Computed values

Task: estimate the r²SCAN+rVV10 result for AuPd3SeTl2 (R-3m).
Answer: cell volume per atom 19.7 Å3/atom

Q: What does r²SCAN give for 1T'''-MoS2?
A: The high-frequency dielectric constant is 16.55.
As measured, MoS2 (P63/mmc) has an electronic permittivity of 6.2 (single crystal, along c, oscillator fit to polarized infrared reflectance).

Task: estimate the r²SCAN result for LuPb2 (P6222).
Answer: mass density 11.84 g/cm^3, signed distance to the hull of all other phases (positive above) 80 meV per atom, cohesive energy 3.59 eV atom⁻¹ and density of states at the Fermi energy 0.69 per eV per atom

Task: estimate the PBEsol, Reuss's bound at 300 K result for CdSnYb (P-62m).
Answer: bulk modulus in the Reuss approximation at room temperature calculated with the PBEsol functional 51 GPa

Q: What does r²SCAN+U, averaged at 300 K give for Al2NiO4 (Imma)?
A: The avg. mh* is 1.54 m_0.

Q: What does r²SCAN give for Cr2PbSe4 (P2/m)?
A: The cell volume per atom is 24.2 Å3/atom.

Q: What does r²SCAN+D4 give for Hg2SbF7 (C2)?
A: The E_form is -2.04 eV atom⁻¹.

Q: What does Boltzmann equation in PBEsol give for CuSe2Y (P3m1)?
A: The isotropic average of κph at room temperature from the Peierls-Boltzmann equation at the PBEsol level is 4.41 W/m-K.

Task: estimate the r²SCAN result for BiCuS2 (Cmc2_1).
Answer: high-frequency dielectric constant 11.81, frequency of the lowest Γ-point optical mode 38 1/cm and highest Γ-point phonon frequency including LO–TO splitting 320 1/cm

Task: estimate the r²SCAN, of the electrons alone, at long wavelengths result for Bi3O6Y (Pmn2_1).
Answer: optical index n 2.300 and double refraction 0.058

Q: What does HSE06 give for AuPSi (R3m)?
A: The calculated smallest direct band-gap energy Eg,dir is 1.59 eV.

Q: What does PBEsol, from the optical spectrum give for CaP (Fm-3m) (wavelength: 800, thickness: 10)?
A: The free-carrier plasma energy is 4.39 eV.

Task: estimate the r²SCAN result for BrCuSe2 (P2_1/c).
Answer: CBM effective mass 1.80 m_0

Q: What does r²SCAN give for BrSrTe2 (Cmcm)?
A: The cell volume per atom is 32.6 Å3/atom.

Task: estimate the r²SCAN's bands with HSE06's correction to the gap (without spin-orbit coupling) result for Cu3Na3P2 (R-3m) (temperature: 300, doping: 20).
Answer: calculated band gap of the band structure used (negative for band overlap) 1.00 eV

Q: What does G₀W₀@HSE06 give for cubic BaO3Zr (Pm-3m) (start: HSE06)?
A: The smallest direct quasiparticle gap from G0W0 on top of HSE06 is 5.89 eV and the Eg^dir − Eg (HSE06+G0W0) is 0.34 eV.
In the lab, it shows a smallest direct gap of 5.3 eV (cubic perovskite, Gamma-Gamma).